trigonal ordered InSe0.75S0.25 [P3m1, trigonal], +2% biaxial strain in the (0001) plane / GW (G0W0@PBE) / calculated minimum direct band gap: 0.455 eV
CdZnW2O8 [P2], +2.4% uniaxial strain along [100], other dimensions held / PBE0@PBE / calculated minimum direct band gap: 5.503 eV
monoclinic SiCO4 [P21, monoclinic], +2.4% biaxial strain in the (001) plane, other dimensions held / HSE06@PBE / calculated minimum direct band gap: 8.281 eV
ordered Hf0.5Ti0.5S2, two-dimensional structure, +1% biaxial strain in its plane / PBEsol / calculated minimum direct band gap: 0.502 eV
rhombohedral PbZnSSe [R3m, rhombohedral], on the lattice of PbCdSSe / BLYP / calculated minimum direct band gap: 1.206 eV
zinc-blende AlP [F-43m] / PBEsol / calculated minimum direct band gap: 3.152 eV [experimental value: smallest direct gap 3.55 eV (300 K)]
zinc-blende Si0.5Ge0.5 / HSE06 / calculated minimum direct band gap: 2.594 eV
orthorhombic GeSi5 [Pmma, orthorhombic], -0.8% uniaxial strain along [010] / GFN1-xTB (tight binding) / calculated minimum direct band gap: 0.520 eV
trigonal ZnSiN2 [P3m1, trigonal], +1.5% biaxial strain in the (0001) plane / PBE0@PBE / calculated minimum direct band gap: 2.631 eV
In4AlGaS6, two-dimensional structure, on the lattice of In4AlGaSe6 / HSE06@PBE / calculated minimum direct band gap: 2.309 eV
CdTaVO6 [P-1] / r2SCAN / calculated minimum direct band gap: 2.558 eV
2H-WTe2 / GW (G0W0@LDA) / calculated minimum direct band gap: 1.403 eV
hexagonal HgS [P63mc, hexagonal] / HSE06 / calculated minimum direct band gap: 0.480 eV [experimental value: HgS (P3221): band gap 2.0 eV]
PbNb2O6 [R3] / HSE06@PBE / calculated minimum direct band gap: 4.548 eV
rhombohedral RbGeI3, +3% biaxial strain in the (10-10) plane / HSEsol / calculated minimum direct band gap: 0.833 eV
trigonal ordered Ga0.5Al0.5N [P3m1, trigonal], -1% uniaxial strain along [1-100] / LAK / calculated minimum direct band gap: 3.633 eV